chalcopyrite LiGaTe2: calculated and measured properties

Lattice constant c: measured: 11.701 Å (chalcopyrite, 300 K, powder XRD) | calculated: RPBE 12.15 Å; rVV10 12.07 Å; PBE+D3 11.81 Å; PBE 11.99 Å; B3LYP 12.12 Å; HSEsol 11.7 Å; PBE0 11.83 Å; LDA 11.65 Å; PBEsol 11.77 Å; r2SCAN 11.85 Å; SCAN 11.84 Å; HSE06 11.82 Å; revPBE 12.09 Å; HSE06+D3 11.67 Å
Band gap: measured: 2.31 eV (chalcopyrite); 2.41 eV (chalcopyrite, single crystal, 298 K) | calculated: HSE06, on the r2SCAN+rVV10 structure 2.49 eV; B3LYP 2.61 eV; PBEsol 1.68 eV; PBE 1.61 eV; LDA 1.64 eV; QSGW, on the r2SCAN+rVV10 structure 3.36 eV; r2SCAN0, on the r2SCAN+rVV10 structure 3.33 eV; HSEsol 2.46 eV; GW (G₀W₀@HSE06) 3.11 eV; HSE06 2.52 eV; WC 1.67 eV; r2SCAN 2.07 eV; GW (G₀W₀@PBE) 2.60 eV; mBJ 2.38 eV
Thermal expansion at 300 K: measured: 9.8 10⁻⁶/K (chalcopyrite, 303 to 563 K, variable-temperature powder XRD) | calculated: fully quasi-harmonic phonons in HSE06 (with r2SCAN's k-mesh correction) 12.9 10⁻⁶/K; first-order quasi-harmonic phonons in HSE06 (with r2SCAN's k-mesh correction) 12.2 10⁻⁶/K; PBEsol 9.264 10⁻⁶/K; PET-OMAD-S (machine-learned potential) 16.65 10⁻⁶/K